First-principles data

Experiment gives In0.75Ga0.25P (P63mc) a band gap of 1.6 eV (nanostructure, 10 K, photoluminescence assigned to band-to-band emission). In3GaP4 (Amm2) was studied in GW (G0W0@PBE), where its calculated smallest direct gap equals 1.220 eV.